DFT results

With GGA-PBEsol, we obtain for cesium hexaiodostannate double perovskite (-2% uniaxial strain along [001]) a mean atomic volume of 42.7 Å³/atom. Experiment gives unstrained Cs2SnI6 (Fm-3m) a volume of 43.67 Å³/atom (293 K, diffraction).
With GGA-PBE, we obtain for In5GaSb6 (space group No. 12) (at 2 GPa) a mean atomic volume of 27.2 Å³/atom.
With GGA-PBE, we obtain for TaMnMoP3 (space group No. 146) a mean atomic volume of 14.3 Å³/atom.
With PET-MAD-S 1.6 (machine-learned potential), we obtain for PtAu (space group No. 187) a mean atomic volume of 16.5 Å³/atom.
Calculations on InGa2AlO6 (space group No. 8) with SevenNet-l3i5+D3(BJ) (machine-learned potential) yield a mean atomic volume of 11.3 Å³/atom.
With GGA-PBE, we obtain for LaScO3 (space group R-3c) (at 2 GPa) a mean atomic volume of 13.4 Å³/atom. When LaScO3 (Pnma) at ambient pressure is measured, the volume is 13.31 Å³/atom (diffraction).
With GGA-PBEsol, we obtain for PbSnO2S (space group No. 107) a mean atomic volume of 16.7 Å³/atom.
Calculations on Fe3PdNi2 (space group C2/m) (+1% biaxial strain in the (001) plane) with EAM (force field) yield a mean atomic volume of 12.2 Å³/atom.
Calculations on Ta2WGe3 (space group No. 63) with GGA-PBEsol yield a mean atomic volume of 17.0 Å³/atom.
Calculations on face-centered cubic nickel with GGA-PBE yield a mean atomic volume of 10.8 Å³/atom. In the lab, Ni (Fm-3m) shows a volume of 10.94 Å³/atom (293 K, diffraction).
With GGA-PBE, we obtain for BaAl2HfO6 (space group No. 155) a mean atomic volume of 11.2 Å³/atom.
With PET-OMat-S (machine-learned potential), we obtain for hexagonal Mg2Ni (space group P6222) (-3% uniaxial strain along [0001]) a mean atomic volume of 16.7 Å³/atom. Measurements on unstrained Mg2Ni (P6222) find a volume of 17.25 Å³/atom (diffraction).
With PET-OMat-S (machine-learned potential), we obtain for B2NSb (space group No. 160) a mean atomic volume of 12.1 Å³/atom.
Calculations on L10 NiPt with GGA-PBE yield a mean atomic volume of 13.4 Å³/atom.
With PET-OMat-S (machine-learned potential), we obtain for RuGe (space group No. 221) a mean atomic volume of 14.0 Å³/atom.
Calculations on 2H-ScCuO2 (+2.4% biaxial strain in the (10-10) plane) with PET-OMat-S+D3(BJ) (machine-learned potential) yield a mean atomic volume of 13.1 Å³/atom. When unstrained ScCuO2 (P63/mmc) is measured, the volume is 12.78 Å³/atom (200 K, diffraction).